DFT results

crystal & space group & case & functional & remark & work function [eV] & experiment \\
\hline
Fe4Co intermetallic & C2/c, No. 15 & (001) slab, film 8.8 angstroms in thickness & r2SCAN & doubtful & 4.5 & - \\
ZrTi5N6 (zirconium titanium nitride) & C2/m, No. 12 & (100) slab, film 19.2 angstroms in thickness & PBEsol & - & 3.0 & - \\
CeCo2Si2 (cerium cobalt silicide) & I4/mmm, No. 139 & (100) slab, film 3.9 angstroms in thickness & PBE & - & 4.0 & - \\
cubic titanium carbide(001) slab & - & film 10.7 angstroms in thickness & PBEsol & - & 4.7 & work function = 3.8 eV ((001) face, experiment quoted from Oshima et al.) \\
HfSeTe & - & neutral Te vacancy defect (Vac_Te) in a sheet, simulation box of 48 atoms & r2SCAN & doubtful & 4.6 & - \\
SeTeW & - & Nb at the W position (Nb_W) in a sheet, Nb doping level: 25% & PBE & doubtful & 4.7 & - \\
rhombohedral bismuth(0001) slab & - & film 11.6 angstroms in thickness & revPBE & - & 4.1 & Bi (R-3m): work function = 4.25 eV (photoelectric) \\
Mn2AuAl & Pmmm & (110) surface, 9.0 Å film & PBE & - & 4.6 & - \\
GeHfNiSi(100) slab & Pmn2_1, No. 31 & film 3.9 angstroms in thickness & PBEsol & - & 4.5 & - \\
GST124 (GeSb2Te4) & - & neutral Te on the Sb site (Te_Sb) (site 2 of 2) in a sheet, simulation box of 28 atoms & PBE & doubtful & 5.1 & - \\
S2Se2SnTa & Pm, No. 6 & two-dimensional crystal, 2 layers thick & r²SCAN+D3(BJ)-ATM+SOC & - & 5.5 & - \\
ZnSb2 (zinc antimonide) & Pa-3, No. 205 & (001) slab, film 9.8 angstroms in thickness & LDA & - & 4.3 & - \\
AgIn2 intermetallic & - & film with its surfaces parallel to the (101) planes, thickness of about 9 Å, with substitution of the outermost In by Au & LDA & - & 4.2 & - \\
TaNbN2 (tantalum niobium nitride) & Imm2, No. 44 & (100) slab, film 8.8 angstroms in thickness & PBEsol & - & 4.3 & - \\
YAuPb & - & (110) film, about 10 Å thick, with Ir for the outermost Au & optB86b-vdW & - & 3.7 & - \\
HfSSeTe2Zr & - & two-dimensional crystal & r2SCAN & - & 5.0 & - \\
Co2NiSi6 (cobalt nickel silicide) & Immm, No. 71 & (110) slab, film 9.2 angstroms in thickness & LDA & - & 5.3 & - \\
TiNiAl2 & I4/mmm & (100) surface, 6.5 Å film & PBE & - & 4.2 & - \\
D022 niobium trialuminide(100) slab & I4/mmm, No. 139 & film 5.8 angstroms in thickness & PBE & - & 4.6 & - \\
palladium diarsenide (PdAs2) & - & film with its surfaces parallel to the (001) planes, thickness of about 9 Å, with substitution of the outermost As by P & PBEsol & - & 4.8 & - \\
CN2Ti3(001) slab & I4/mmm, No. 139 & film 12.7 angstroms in thickness & RPBE & - & 2.7 & - \\
RhAl3 intermetallic & P-6m2, No. 187 & (11-20) slab, film 4.4 angstroms in thickness & PBEsol & - & 4.3 & - \\
Ni5CuAl6 intermetallic & Cmmm, No. 65 & (010) slab, film 6.1 angstroms in thickness & PBEsol & - & 4.7 & - \\
orthorhombic rhodium germanide(001) slab & - & film 9.7 angstroms in thickness & rev-vdW-DF2 & - & 4.7 & - \\
WCrSi4 (tungsten chromium silicide) & Cmmm, No. 65 & (100) slab, film 9.0 angstroms in thickness & PBE & doubtful & 4.3 & - \\
Ta2PdS6 (tantalum palladium sulfide) & - & two-dimensional crystal & PBE & - & 5.4 & - \\
ThPd intermetallic & Pnma, No. 62 & (001) slab, film 8.7 angstroms in thickness & r²SCAN+SOC & - & 3.1 & - \\
niobium monosulfide (NbS) & P-6m2, No. 187 & (11-20) slab, film 6.5 angstroms in thickness & optB88-vdW & - & 4.3 & - \\
NiAs-type nickel bismuthide(10-10) slab & - & film 10.7 angstroms in thickness & LDA & - & 4.4 & - \\
Pt2Mo-type Ni2V(010) slab & - & film 3.5 angstroms in thickness & r2SCAN & - & 4.6 & - \\
KCu3S2 (potassium copper sulfide) & C2/m, No. 12 & (100) slab, film 6.6 angstroms in thickness & PBEsol & - & 3.4 & - \\
Ni3Bi4 intermetallic & C2/m, No. 12 & (001) slab, film 10.9 angstroms in thickness & r²SCAN+rVV10 & - & 4.2 & - \\